First-principles data

[r2SCAN] BaZnGeSi2 (I-4m2): phonon-limited basal-plane resistivity at room temperature = 30.10 μΩ cm, phonon-limited electrical resistivity ρ_c at room temperature = 402.7 μΩ cm, electron-phonon coupling strength λ = 0.855, electron mean free path λ (300 K) = 4.799 nm
[r2SCAN] ZrPt5As (P4/mmm): phonon-limited basal-plane resistivity at room temperature = 48.80 μΩ cm, phonon-limited electrical resistivity ρ_c at room temperature = 75.28 μΩ cm, electron-phonon coupling strength λ = 0.365, electron mean free path λ (300 K) = 5.883 nm
[r2SCAN] RhCu2Al3 (P-3m1): phonon-limited basal-plane resistivity at room temperature = 6.970 μΩ cm, phonon-limited electrical resistivity ρ_c at room temperature = 10.52 μΩ cm, electron-phonon coupling strength λ = 0.244, electron mean free path λ (300 K) = 17.69 nm
[r2SCAN] ZrRuAuZn (I-4m2): phonon-limited basal-plane resistivity at room temperature = 38.74 μΩ cm, phonon-limited electrical resistivity ρ_c at room temperature = 6.715 μΩ cm, electron-phonon coupling strength λ = 0.278, electron mean free path λ (300 K) = 9.943 nm
[r2SCAN] VMo5Al2 (P-4m2): phonon-limited basal-plane resistivity at room temperature = 27.64 μΩ cm, phonon-limited electrical resistivity ρ_c at room temperature = 29.61 μΩ cm, electron-phonon coupling strength λ = 0.254, electron mean free path λ (300 K) = 8.106 nm
[r2SCAN] Zr2ZnC (R-3m): phonon-limited basal-plane resistivity at room temperature = 20.55 μΩ cm, phonon-limited electrical resistivity ρ_c at room temperature = 41.93 μΩ cm, electron-phonon coupling strength λ = 0.302, electron mean free path λ (300 K) = 7.853 nm
[r2SCAN] Zr3C2As (P63/mmc): phonon-limited basal-plane resistivity at room temperature = 20.68 μΩ cm, phonon-limited electrical resistivity ρ_c at room temperature = 90.79 μΩ cm, electron-phonon coupling strength λ = 0.416, electron mean free path λ (300 K) = 6.315 nm
[r2SCAN] LaAuNiZn (R3m): phonon-limited basal-plane resistivity at room temperature = 17.44 μΩ cm, phonon-limited electrical resistivity ρ_c at room temperature = 37.18 μΩ cm, electron-phonon coupling strength λ = 0.404, electron mean free path λ (300 K) = 6.735 nm
[PBEsol] Hf2AuC (R3m), on the lattice of Nb2AuC: phonon-limited basal-plane resistivity at room temperature = 26.78 μΩ cm, phonon-limited electrical resistivity ρ_c at room temperature = 94.70 μΩ cm, electron-phonon coupling strength λ = 0.731, electron mean free path λ (300 K) = 2.803 nm
[PBEsol] tantalum phosphide (TaP) (R3m): phonon-limited basal-plane resistivity at room temperature = 53.66 μΩ cm, phonon-limited electrical resistivity ρ_c at room temperature = 133.8 μΩ cm, electron-phonon coupling strength λ = 0.865, electron mean free path λ (300 K) = 2.347 nm [lab value: TaP (I41md): resistivity = 77.98 μΩ cm (single crystal, in the basal plane, 300 K, dc transport in a PPMS)]
[PBEsol] YSc3 (P63/mmc): phonon-limited basal-plane resistivity at room temperature = 113.4 μΩ cm, phonon-limited electrical resistivity ρ_c at room temperature = 29.86 μΩ cm, electron-phonon coupling strength λ = 0.585, electron mean free path λ (300 K) = 1.806 nm
[r2SCAN] Ta5Mo2 (R-3m): phonon-limited basal-plane resistivity at room temperature = 15.62 μΩ cm, phonon-limited electrical resistivity ρ_c at room temperature = 17.81 μΩ cm, electron-phonon coupling strength λ = 0.713, electron mean free path λ (300 K) = 5.063 nm
[PBEsol] HfTi2 (P-6m2): phonon-limited basal-plane resistivity at room temperature = 54.94 μΩ cm, electron-phonon coupling strength λ = 0.656, electron mean free path λ (300 K) = 2.599 nm
[r2SCAN] MgRhCu2 (P4/mmm): phonon-limited basal-plane resistivity at room temperature = 7.817 μΩ cm, phonon-limited electrical resistivity ρ_c at room temperature = 9.414 μΩ cm, electron-phonon coupling strength λ = 0.214, electron mean free path λ (300 K) = 12.62 nm
[r2SCAN] Ta2V3W (R-3m): phonon-limited basal-plane resistivity at room temperature = 14.53 μΩ cm, phonon-limited electrical resistivity ρ_c at room temperature = 11.18 μΩ cm, electron-phonon coupling strength λ = 0.125, electron mean free path λ (300 K) = 20.52 nm
[PBEsol] TiMoSi4 (P4/mmm): phonon-limited basal-plane resistivity at room temperature = 18.50 μΩ cm, phonon-limited electrical resistivity ρ_c at room temperature = 27.49 μΩ cm, electron-phonon coupling strength λ = 0.388, electron mean free path λ (300 K) = 8.676 nm
[r2SCAN] ScHf3C2S2 (P3m1): phonon-limited basal-plane resistivity at room temperature = 26.04 μΩ cm, phonon-limited electrical resistivity ρ_c at room temperature = 96.48 μΩ cm, electron-phonon coupling strength λ = 0.369, electron mean free path λ (300 K) = 6.360 nm
[PBEsol] AgAl (P42/mmc): phonon-limited basal-plane resistivity at room temperature = 10.73 μΩ cm, phonon-limited electrical resistivity ρ_c at room temperature = 7.661 μΩ cm, electron-phonon coupling strength λ = 0.411, electron mean free path λ (300 K) = 11.92 nm
[r2SCAN] TaV (P4/mmm), 3 + 3 superlattice: phonon-limited basal-plane resistivity at room temperature = 26.84 μΩ cm, phonon-limited electrical resistivity ρ_c at room temperature = 51.08 μΩ cm, electron-phonon coupling strength λ = 1.276, electron mean free path λ (300 K) = 1.899 nm [lab value: Ta0.5V0.5 (alloy, Im-3m): electron–phonon coupling constant = 0.558 (by McMillan's formula, McMillan formula)]
[PBEsol] SrAu2Si2 (I4/mmm): phonon-limited basal-plane resistivity at room temperature = 17.68 μΩ cm, phonon-limited electrical resistivity ρ_c at room temperature = 11.29 μΩ cm, electron-phonon coupling strength λ = 0.410, electron mean free path λ (300 K) = 9.937 nm
[r2SCAN] HfMg (P4/nmm): phonon-limited basal-plane resistivity at room temperature = 13.58 μΩ cm, phonon-limited electrical resistivity ρ_c at room temperature = 28.64 μΩ cm, electron-phonon coupling strength λ = 0.248, electron mean free path λ (300 K) = 16.46 nm
[PBEsol] Pt3Al (P-6m2), on the lattice of Au3Al: phonon-limited basal-plane resistivity at room temperature = 16.53 μΩ cm, phonon-limited electrical resistivity ρ_c at room temperature = 31.67 μΩ cm, electron-phonon coupling strength λ = 0.540, electron mean free path λ (300 K) = 5.361 nm
[PBEsol] BaZnCu (P-6m2): phonon-limited basal-plane resistivity at room temperature = 18.34 μΩ cm, phonon-limited electrical resistivity ρ_c at room temperature = 28.83 μΩ cm, electron-phonon coupling strength λ = 0.432, electron mean free path λ (300 K) = 6.897 nm
[r2SCAN] NaCl-type lanthanum monoxide, +1.5% biaxial strain in the (001) plane (remark: doubtful): phonon-limited basal-plane resistivity at room temperature = 43.87 μΩ cm, phonon-limited electrical resistivity ρ_c at room temperature = 40.39 μΩ cm, electron-phonon coupling strength λ = 1.429, electron mean free path λ (300 K) = 2.250 nm [lab value: unstrained LaO (Fm-3m): electron–phonon coupling constant = 0.68 (polycrystal, by McMillan's formula, McMillan equation); unstrained LaO (NaCl type, Fm-3m): resistivity = 270 μΩ cm (300 K)]
[r2SCAN] Ca2RhZn3 (R-3m): phonon-limited basal-plane resistivity at room temperature = 22.80 μΩ cm, phonon-limited electrical resistivity ρ_c at room temperature = 39.87 μΩ cm, electron-phonon coupling strength λ = 0.475, electron mean free path λ (300 K) = 5.397 nm
[r2SCAN] Ti2AlC (R3m): phonon-limited basal-plane resistivity at room temperature = 9.876 μΩ cm, phonon-limited electrical resistivity ρ_c at room temperature = 89.99 μΩ cm, electron-phonon coupling strength λ = 0.158, electron mean free path λ (300 K) = 14.13 nm [lab value: Ti2AlC (MAX phase): resistivity = 36 μΩ cm (300 K, residual resistivity ratio 4.9); Ti2AlC (P63/mmc): resistivity = 22.6 μΩ cm (298 K, electrical conductivity)]
[PBEsol] NbTa4 (I4/mmm), on the lattice of NbW4: phonon-limited basal-plane resistivity at room temperature = 10.86 μΩ cm, phonon-limited electrical resistivity ρ_c at room temperature = 12.05 μΩ cm, electron-phonon coupling strength λ = 0.881, electron mean free path λ (300 K) = 4.001 nm
[r2SCAN] rocksalt hafnium mononitride, +2% biaxial strain in the (111) plane: phonon-limited basal-plane resistivity at room temperature = 17.62 μΩ cm, phonon-limited electrical resistivity ρ_c at room temperature = 17.73 μΩ cm, electron-phonon coupling strength λ = 1.015, electron mean free path λ (300 K) = 3.980 nm [lab value: unstrained HfN (NaCl type, Fm-3m): resistivity = 32 μΩ cm; unstrained HfN (rock-salt, Fm-3m): resistivity = 33 μΩ cm (bulk, approximate)]
[r2SCAN] niobium monoxide (NbO) (Pm-3m), +0.5% uniaxial strain along [111]: phonon-limited basal-plane resistivity at room temperature = 18.57 μΩ cm, phonon-limited electrical resistivity ρ_c at room temperature = 18.81 μΩ cm, electron-phonon coupling strength λ = 0.523, electron mean free path λ (300 K) = 8.111 nm [lab value: unstrained NbO (Pm-3m): resistivity = 20 μΩ cm (300 K, approximate, NbOx with x 0.98 to 1.02)]
[PBEsol] V2MoPd (P4/nmm), on the lattice of V2MoAu: phonon-limited basal-plane resistivity at room temperature = 21.77 μΩ cm, phonon-limited electrical resistivity ρ_c at room temperature = 41.11 μΩ cm, electron-phonon coupling strength λ = 0.368, electron mean free path λ (300 K) = 5.812 nm
[r2SCAN] Hf3NbC4 (P4/mmm), on the lattice of Hf3ZrC4: phonon-limited basal-plane resistivity at room temperature = 31.42 μΩ cm, phonon-limited electrical resistivity ρ_c at room temperature = 21.57 μΩ cm, electron-phonon coupling strength λ = 0.627, electron mean free path λ (300 K) = 6.681 nm
[r2SCAN] Ni2In2Ge (P-3m1): phonon-limited basal-plane resistivity at room temperature = 11.41 μΩ cm, phonon-limited electrical resistivity ρ_c at room temperature = 33.33 μΩ cm, electron-phonon coupling strength λ = 0.254, electron mean free path λ (300 K) = 11.72 nm